| Compound | Symmetry | Method | Result | observed |
|---|---|---|---|---|
| Be₃Cd₂Zn₂Se₇ | #160 | MACE-MPA-0+D3(BJ) (machine-learned potential) | shear modulus (Hill average) 25.15 GPa; Young's modulus (Hill average) 66.78 GPa; elastic constant C11 98.49 GPa; elastic constant C12 44.96 GPa; elastic constant C13 40.95 GPa; elastic constant C33 134.8 GPa | - |
| Y₂TaNbO₈ | #5 | MACE-MPA-0 (machine-learned potential) | shear modulus (Hill average) 62.58 GPa; Young's modulus (Hill average) 163.6 GPa | - |
| Ta₅TiC₆ | #12 | PET-MAD-S 1.6 (machine-learned potential) | shear modulus (Hill average) 151.3 GPa; Young's modulus (Hill average) 378.6 GPa; Poisson's ratio (Hill average) 0.251; longitudinal speed of sound in a polycrystal 5.928 km/s; transverse speed of sound in a polycrystal 3.418 km/s; elastic Debye temperature 508.9 K | Ta5TiC6 (alloy, Fm-3m): Young's modulus 544 GPa |
| Zr₃CoNi₄Si₄ | #6 | PET-OMat-S (machine-learned potential) | shear modulus (Hill average) 67.84 GPa; Young's modulus (Hill average) 178.4 GPa; Poisson's ratio (Hill average) 0.315; longitudinal speed of sound in a polycrystal 6.136 km/s; transverse speed of sound in a polycrystal 3.187 km/s; elastic Debye temperature 439.8 K | - |
| Mg4GeSiO8 | P3m1 | PET-OMat-S (machine-learned potential) | shear modulus (Hill average) 57.31 GPa; Young's modulus (Hill average) 146.0 GPa; elastic constant C11 152.0 GPa; elastic constant C12 77.73 GPa; elastic constant C13 55.80 GPa; elastic constant C33 317.0 GPa | - |
| WNbCo6 | P-6m2 | PET-OMat-S (machine-learned potential) | shear modulus (Hill average) 124.3 GPa; Young's modulus (Hill average) 317.5 GPa; elastic constant C11 419.2 GPa; elastic constant C12 169.4 GPa; elastic constant C13 130.0 GPa; elastic constant C33 445.4 GPa | - |
| ZB gallium monoarsenide | - | DFT (PBE) | shear modulus (Hill average) 39.58 GPa; Young's modulus (Hill average) 97.91 GPa; elastic constant C11 99.32 GPa; elastic constant C12 43.35 GPa; elastic constant C44 49.93 GPa; Poisson's ratio (Hill average) 0.237 | shear modulus 46.6 GPa, Young's modulus 118 GPa, C11 119 GPa (cubic, 298 K), C12 53.8 GPa (zincblende, 300 K, recommended value), C44 59.4 GPa (at room temperature, on a single crystal), Poisson's ratio 0.24 |
| Sc₂SnO₅ | #63 | rigid-ion Morse (force field) | shear modulus (Hill average) 70.67 GPa; Young's modulus (Hill average) 185.9 GPa; Poisson's ratio (Hill average) 0.316; longitudinal speed of sound in a polycrystal 7.651 km/s; transverse speed of sound in a polycrystal 3.972 km/s; elastic Debye temperature 557.6 K | - |
| matlockite (PbFCl) | - | DFT (PBEsol) | shear modulus (Hill average) 21.26 GPa; Young's modulus (Hill average) 56.83 GPa; elastic constant C11 88.10 GPa; elastic constant C12 47.28 GPa; elastic constant C13 45.64 GPa | - |
| α-Ti | P63/mmc | SevenNet-l3i5 (machine-learned potential) | shear modulus (Hill average) 17.01 GPa; Young's modulus (Hill average) 48.70 GPa; elastic constant C11 134.7 GPa; elastic constant C12 110.6 GPa; elastic constant C13 107.5 GPa; elastic constant C33 143.4 GPa | shear modulus 44.8 GPa (polycrystal, annealed), Young's modulus 116 GPa (hcp, 293 K), C11 162.4 GPa (single crystal, 300 K), C12 92 GPa (hcp), C13 68 GPa (hcp, 4 K), C33 180.7 GPa (single crystal) |
| Co6PdNi | Pm | PET-OMat-S (machine-learned potential) | shear modulus (Hill average) 91.03 GPa; Young's modulus (Hill average) 230.8 GPa; Poisson's ratio (Hill average) 0.268; longitudinal speed of sound in a polycrystal 5.534 km/s; transverse speed of sound in a polycrystal 3.117 km/s; elastic Debye temperature 457.5 K | - |
| Ti6GaSn | P-6m2 | PET-OMat-S (machine-learned potential) | shear modulus (Hill average) 27.05 GPa; Young's modulus (Hill average) 75.18 GPa; elastic constant C11 142.2 GPa; elastic constant C12 122.1 GPa; elastic constant C13 73.78 GPa; elastic constant C33 200.3 GPa | - |